First-principles data

Crystal; Space group; System; Functional; Remark; Result; measured
rock-salt MgS; Fm3̄m, cubic; under an applied pressure of 5 GPa; DFT-PBEsol; -; "c44 57.56 GPa; Voigt-Reuss-Hill Poisson ratio ν_VRH 0.234; longitudinal sound velocity v_l (polycrystalline) 8.044 km s⁻¹; shear sound speed (polycrystalline) 4.742 km s⁻¹; Debye temperature (elastic) 615.7 K"; -
cubic AlB₃N₄; P4̄3m, cubic; -; DFT-PBEsol; -; "Voigt-Reuss-Hill Poisson ratio ν_VRH 0.192; calculated Vickers hardness (empirical relation) 36.83 GPa; longitudinal sound velocity v_l (polycrystalline) 13.63 km s⁻¹; shear sound speed (polycrystalline) 8.418 km s⁻¹; Debye temperature (elastic) 1448 K"; -
rock-salt SnSb; Fm3̄m, cubic; -; PET-OMAD-S (machine-learned potential); -; atomic volume 28 A^3/atom; volume = 28.79 Å³/atom (diffraction)
hexagonal NbVN₂; P6̄m2, hexagonal; -; MACE-MPA-0 (machine-learned potential); -; atomic volume 10 A^3/atom; -
φ-AgIn₂; -; -; DFT (LDA); -; atomic volume 21 A^3/atom; volume = 22.17 Å³/atom (diffraction)
alpha-NaAlO2; R-3m; -; DFT-PBEsol; -; "minimum optical phonon frequency ω_min at the Γ point (imaginary modes negative) 199.7 cm^-1; directionally averaged lattice thermal conductivity κ_L at 300 K 21.52 W/(m K); lattice thermal conductivity perpendicular to the c axis at 300 K 26.35 W/(m K); κ_L along the c axis at 300 K 11.85 W/(m K); orientation-averaged phonon thermal conductivity at 300 K for isotopically pure material 21.53 W/(m K)"; -
antifluorite Li₂S; -; -; DFT-PBEsol; -; "modulus of rigidity (Hill average) 33.62 GPa; Young's modulus (Voigt–Reuss–Hill average) 79.66 GPa; c11 85.85 GPa; c12 20.23 GPa; c44 34.17 GPa"; -
trigonal HfNbCN; P3m1, trigonal; -; DFT-PBEsol; -; formation energy -1.2 eV per atom; -
zinc-blende BeS; F4̄3m, cubic; -; PET-OMat-S (machine-learned potential); -; atomic volume 15 A^3/atom; -
Al2PSb; P3m1; at 1 GPa; DFT-PBEsol; without LO-TO splitting; maximum zone-center phonon frequency (no LO-TO splitting) 419 cm^-1; -
B2 MgY; Pm-3m; -; DFT-PBEsol; doubtful; electron-phonon coupling strength λ 0.540; -
cubic TiPdGe; F4̄3m, cubic; under an applied pressure of 5 GPa; WC; -; theoretical lowest direct bandgap 1.559 eV; -